First-principles data

Within PBE, FeZrO3 [R3c] (remark: doubtful: the gap is so narrow that the bands may be inverted) is found to have a mean electron mass of 6.36 m_e.

Within PBE, cubic cesium [Im-3m] (-1.5% biaxial strain in the (111) plane) is found to have a volume of 115.0 Å³/atom. Experimentally, unstrained Cs (Im-3m) has a volume of 111.66 Å³/atom (78 K, diffraction).

Within r2SCAN, tetragonal tin ditelluride [I-42d] is found to have a calculated smallest direct gap of 0.597 eV.

Within PBE+U, Gd2Au3In5 [P-4m2] is found to have a net moment of 0.00 μB/atom.

L10 CuNi was studied in PBE (remark: doubtful: it includes the strain energy of another functional's geometry), where its energy of formation equals 0.07 eV/atom.

rhombohedral HfZrCN [R3m] (on the lattice of ZrTaCN) was studied in LAK, where its density of states within about 0.2 eV of the Fermi level equals 0.219 states/eV per atom and its mean Fermi velocity equals 9.063 10⁵ m/s.

AlCu2InO4 [P-3m1] was studied in PBEsol, where its energy of formation equals -1.57 eV/atom.

Within r²SCAN+D3(BJ), tetragonal strontium tin bromide (SrSnBr4) [P4/nmm] is found to have a hole mass (harmonic mean over directions) of 1.010 m_e.

trigonal MnBi2GeTe5 [P3m1] was studied in rev-vdW-DF2, where its largest spin moment on one atom equals 4.150 μB.

Within SevenNet-l3i5 (machine-learned potential), rhombohedral AlGaAsSb [R3m] is found to have a volume of 27.2 Å³/atom.

Within PBEsol, CsBrF6 [R-3] (-0.75% uniaxial strain along [0001]) (remark: without LO-TO splitting) is found to have a top optical phonon of 552 cm-1. As measured, unstrained CsBrF6 (R-3) has a highest zone-centre phonon of 562 cm⁻¹ (powder, Raman).

Within r2SCAN, cubic yttrium oxide [Ia-3] (-1.2% biaxial strain in the (001) plane) is found to have a volume of 14.8 Å³/atom. When unstrained Y2O3 (Ia-3) is measured, the volume is 14.81 Å³/atom (diffraction).

Within SevenNet-l3i5 (machine-learned potential), YGe2NbO8 [I-4] is found to have a bulk modulus of 187 GPa.

tetragonal barium hydride iodide [P4/nmm] (+2.25% shear strain between [100] and [001]) was studied in LDA, where its static permittivity equals 9.4.

Within MACE-MPA-0 (machine-learned potential), monoclinic Pd2Pt2SiGe3 [Pm] is found to have a volume of 16.2 Å³/atom.

Within LDA, rhombohedral RuCdPSb [R3m] (on the lattice of CdRuPAs) is found to have a density of states within about 0.2 eV of the Fermi level of 0.616 states/eV per atom and a mean Fermi velocity of 5.194 10⁵ m/s.

ZnTe [F-43m] (-0.5% biaxial strain in the (001) plane) was studied in PET-OMat-S (machine-learned potential), where its volume equals 29.4 Å³/atom. Experiment gives unstrained ZnTe (F-43m) a volume of 28.08 Å³/atom (diffraction).

Within GFN1-xTB (tight binding), SnSi5Ge6 [Pm] (+0.8% uniaxial strain along [100]) is found to have a volume of 23.9 Å³/atom.

monoclinic scandium aluminate [Cm] was studied in SCAN (remark: doubtful: it includes the strain energy of another functional's geometry), where its energy of formation equals -3.50 eV/atom.

cubic vanadium nitride [Fm-3m] (on the lattice of NbN) was studied in PBE, where its mean distance to the nearest neighbour equals 2.209 Å and its mean distance from the V site to its 6 nearest neighbours equals 2.209 Å.

Cd5Hg3Te8 [Pm] (-1.5% biaxial strain in the (010) plane) was studied in LDA, where its energy relative to the unstrained cell equals 3.137 meV/atom and its mean in-plane stress, positive in tension equals -0.930 GPa.

orthorhombic barium strontium zirconium oxide (Ba3SrZr2O8) [Amm2] (+1.5% uniaxial strain along [001]) was studied in PBEsol (remark: doubtful), where its mean electron mass equals 0.52 m_e.

Within PBE, Zr3TiS8 [Amm2] (at 3 GPa) is found to have a calculated smallest direct gap of 0.556 eV.

Within rSCAN, lime (calcium oxide) is found to have a bulk modulus of 119 GPa. Experiment gives CaO (Fm-3m) a bulk modulus of 112.5 GPa (rock salt, single crystal, 298 K, adiabatic, ultrasonic pulse).